Within DFT (PBEsol), δ-Ni3Nb (+2% uniaxial strain along [010]) is found to have a mean atomic volume of 12.0 Å³ per atom. Measurements on unstrained Ni3Nb (Pmmn) find a volume of 12.44 Å³/atom (diffraction).
Within HISS, MoCs2Cl4Br2 [I4/mmm, no. 139] is found to have a mean atomic volume of 33.6 Å³ per atom.
Within WC, InAgC4N4 [P-43m, no. 215] is found to have a mean atomic volume of 25.6 Å³ per atom.
TiMgN2 [R-3m, no. 166] (at 1.5 GPa) was studied in MS-PBEl, where its mean atomic volume equals 9.9 Å³ per atom.
AlMg2AgTe4 [I-42m, no. 121] (at 1.5 GPa) was studied in HSEsol, where its mean atomic volume equals 30.4 Å³ per atom.
Within DFT (r2SCAN), Hg4ZnMgSe4Te2 [Cm, no. 8] is found to have a mean atomic volume of 29.6 Å³ per atom.
PdPtTe3Se [Cm, no. 8] was studied in HSE06+D3(BJ), where its mean atomic volume equals 21.9 Å³ per atom.
ScCsS2 [P63/mmc, no. 194] (-1.5% uniaxial strain along [1-100]) was studied in rVV10, where its mean atomic volume equals 25.8 Å³ per atom.
Within MACE-MPA-0 (machine-learned potential), InCuSr2O3Se [P4/nmm, no. 129] is found to have a mean atomic volume of 17.4 Å³ per atom.
CdPb4STe4 [R-3m, no. 166] was studied in DFT (r2SCAN), where its mean atomic volume equals 31.7 Å³ per atom.
AuTi6Te2 [P-62m, no. 189] was studied in PET-OMAD-S (machine-learned potential), where its mean atomic volume equals 17.9 Å³ per atom.
Pb3MgS3Se [R3m, no. 160] was studied in BEEF-vdW, where its mean atomic volume equals 26.0 Å³ per atom.